Simulation summary

Crystal & Space group & Case & Method & Average volume per atom [Å³/atom] & experimental value \\
\hline
ordered Ba0.25Ca0.75Te & No. 123 & - & DFT-PBEsol & 34.3 & - \\
AlGa3P2Bi2 & No. 5 & - & DFT-HSE06 & 25.4 & - \\
GaB2P3 & No. 156 & +0.8% equibiaxial strain in (0001) & DFT-PBEsol & 14.3 & - \\
beta-zinc molybdate & - & - & MACE-MPA-0 (machine-learned potential) & 11.5 & ZnMoO4 (P-1): volume 14.27 Å³/atom (diffraction) \\
AgAlSTe & I212121 & - & rev-vdW-DF2 & 25.9 & - \\
GaAl2P2Sb & No. 119 & P = 3 GPa & DFT-PBEsol & 22.2 & - \\
Cu2GaAlO4 & P-3m1 & at 12 GPa & PET-OMAD-S (machine-learned potential) & 9.8 & - \\
Mg3Sc2Fe & No. 123 & - & LAK & 20.6 & - \\
Hf3C2O & No. 164 & - & r2SCAN+D3(BJ)-ATM & 12.3 & - \\
Sr3SSe2 & No. 164 & uniaxially strained by +0.5% along [1-100] & HISS & 29.6 & - \\
Ta2NbSb & Ama2 & - & SevenNet-0 (machine-learned potential) & 18.6 & - \\
GaAl3Sb4 & Amm2 & - & vdW-DF3-opt1 & 29.1 & - \\